compound  symmetry  system  functional  remark  result  lab value
CaPtPd<sub>2</sub>  P4/mmm, tetragonal  -  HSE06  without LO-TO splitting  top zone-centre optical mode 230 cm^-1  -
MgLaCu2  Fm-3m  -  HSE06  -  mean density of states in a window of roughly ±0.2 eV centred on E<sub>F</sub> 0.709 states/eV per atom; ⟨v<sub>F</sub>⟩ 4.987 10⁵ m/s  -
LiCuZnHfS<sub>4</sub>  P222, orthorhombic  +1% uniaxial strain parallel to [010]  r2SCAN  -  calculated smallest valence-to-conduction band gap at the same k-point 1.724 eV  -
LaCoNiGa<sub>5</sub>  C2, monoclinic  -  PBEsol  -  V/N 16.5 Å3/atom  -
Au₂GaLuBa₂Te₆  #12  -  PET-OMat-S (machine-learned potential)  without LO-TO splitting  top zone-centre optical mode 151 cm^-1  -
VCoGe  P4/nmm, tetragonal  -  LAK  doubtful: it includes the strain energy of another functional's geometry  relative energy E<sub>rel</sub> (reference: F-43m ordering) 387.3 meV/atom  -
SrNiCuSi  P63mc  -0.8% uniaxial strain along [11-20]  r2SCAN  -  average transverse strain 0.211 %  -
Ba<sub>2</sub>TiNbO<sub>6</sub>  P4/mmm, tetragonal  -  PBEsol  -  V/N 13.1 Å3/atom  -
LuVNO  P4/mmm, tetragonal  -  PBEsol  -  E<sub>form</sub> -1.86 eV per atom  -
CdHfSiO<sub>5</sub>  C2/c, monoclinic  -  MACE-MPA-0 (machine-learned potential)  -  V/N 13.5 Å3/atom  -
Mg<sub>2</sub>Sn<sub>2</sub>SbPAs<sub>2</sub>  P1, triclinic  -  SevenNet-0 (machine-learned potential)  -  V/N 29.2 Å3/atom  -
CuPt-ordered Ga<sub>2</sub>PAs  R3m, rhombohedral  -  CHGNet 0.3.0 (machine-learned potential)  -  min. optical phonon freq. at Γ (imag. as negative) 46.48 cm^-1  -
Cd<sub>4</sub>SnSTe<sub>2</sub>Se<sub>2</sub>  C2/m, monoclinic  -  AM05  -  mean density of states in a window of roughly ±0.2 eV centred on E<sub>F</sub> 0.142 states/eV per atom  -
Mg<sub>2</sub>Ru<sub>2</sub>O<sub>7</sub>  Fd-3m, cubic  -  SevenNet-0 (machine-learned potential)  -  polycrystalline P-wave velocity 7.015 km/s; polycrystalline shear wave velocity 3.674 km/s; Debye temperature Θ<sub>D</sub> from the average sound velocity 545.0 K  -
HfSn<sub>2</sub>SiO<sub>8</sub>  Pmmm, orthorhombic  -  r2SCAN  -  directionally averaged hole effective mass (harmonic mean) 2.045 mₑ  -
Ti<sub>2</sub>ZrSe<sub>5</sub>Te  P3m1, trigonal  under biaxial strain of -1.5% in the (0001) plane  r²SCAN+rVV10  -  V/N 23.7 Å3/atom  -
AsTe<sub>2</sub>  P-3m1, trigonal  -  PBEsol  doubtful: the k-mesh, or the interpolation on it, may be too coarse  mean density of states in a window of roughly ±0.2 eV centred on E<sub>F</sub> 0.670 states/eV per atom; ⟨v<sub>F</sub>⟩ 9.406 10⁵ m/s  -
SnY<sub>4</sub>S<sub>7</sub>  P-3m1, trigonal  external pressure of 1.5 GPa  HSE06  -  calculated smallest valence-to-conduction band gap at the same k-point 2.039 eV  -
HfZr<sub>2</sub>SnTe<sub>8</sub>  P2/m, monoclinic  -  TM  -  mean density of states in a window of roughly ±0.4 eV centred on E<sub>F</sub> 0.329 states/eV per atom  -
W2CrSe4Te2  P3m1  -  LDA  -  effective mass of electrons 1.61 mₑ  -
C<sub>8</sub>H<sub>8</sub>Br<sub>4</sub>  P2<sub>1</sub>/c, monoclinic  -  HSE06+D3  -  V/N 13.9 Å3/atom  volume = 13.40 Å³/atom (173 K, diffraction)
Cu<sub>2</sub>MoCl<sub>6</sub>  R-3, rhombohedral  under biaxial strain of -0.75% in the (0001) plane  r²SCAN+D3(BJ)  -  ε<sub>⊥</sub> (normal to the (0001) plane) 0.403 %  -
Mn3Cu  Pmmn  -  PBEsol  doubtful  theoretical density 8.870 g/cm^3; ⟨d<sub>NN</sub>⟩ 2.445 angstrom; unit cell dimension a 3.990 angstrom; b-axis lattice constant 4.964 angstrom; cell length c 4.316 angstrom; mean Mn-site bond distance (CN = 12) 2.471 angstrom  -
GaIn<sub>3</sub>N<sub>2</sub>Sb<sub>2</sub>  Pm, monoclinic  +1.2% uniaxial strain parallel to [001]  MACE-MPA-0 (machine-learned potential)  doubtful: it relaxed to a cell whose proportions differ from the given one's by over 8%  V/N 24.1 Å3/atom  -